{"compound": "α-manganous sulfate", "method": "r2SCAN+U+rVV10", "calculated direct band gap [eV]": 4.99}
{"compound": "ScNi3B2", "space_group": "P6/mmm", "method": "r²SCAN", "shear modulus G [GPa]": 115.2, "E [GPa]": 294}
{"compound": "tetragonal Cr4ZrAs2", "space_group": "P42/mnm", "method": "r²SCAN", "total magnetic moment per atom [μB/atom]": 0.00}
{"compound": "Li2MnF6", "space_group": "I4122", "method": "r²SCAN", "mean atomic volume [Å3/atom]": 26.1, "lab value": "Li2MnF6 (P-3m1): volume 10.44 Å³/atom (diffraction)"}
{"compound": "rhombohedral InRbO2", "space_group": "R-3m", "method": "r²SCAN", "total magnetic moment per atom [μB/atom]": 0.00}
{"compound": "rhombohedral Tc2Os2Sr3O12", "space_group": "R32", "method": "r2SCAN+rVV10", "D_calc [g/cm^3]": 7.26, "ΔE vs. competing phases [meV atom⁻¹]": 39, "cohesive energy [eV/atom]": 5.80}
{"compound": "PbHfO3", "space_group": "R3c", "method": "an optimally tuned hybrid with spin-orbit coupling", "calculated band gap [eV]": 4.07, "lab value": "PbHfO3 (perovskite, Pbam): band gap 3.4 eV (optical measurement)"}
{"compound": "chalcopyrite InAuS2", "method": "r2SCAN+rVV10", "mean atomic volume [Å3/atom]": 23.8}
{"compound": "hexagonal ordered AgTa0.5Nb0.5S2", "space_group": "P-6m2", "method": "r²SCAN", "mean atomic volume [Å3/atom]": 19.0}
{"compound": "cubic YCaCsF6", "space_group": "F-43m", "method": "HSE06", "calculated band gap [eV]": 9.26}
{"compound": "CaLa2Sb2", "space_group": "P4/mbm", "method": "r²SCAN", "total magnetic moment per atom [μB/atom]": 0.00}
{"compound": "orthorhombic Os2TaTi", "space_group": "Cmmm", "method": "PBE", "calculated band gap [eV]": 0.00}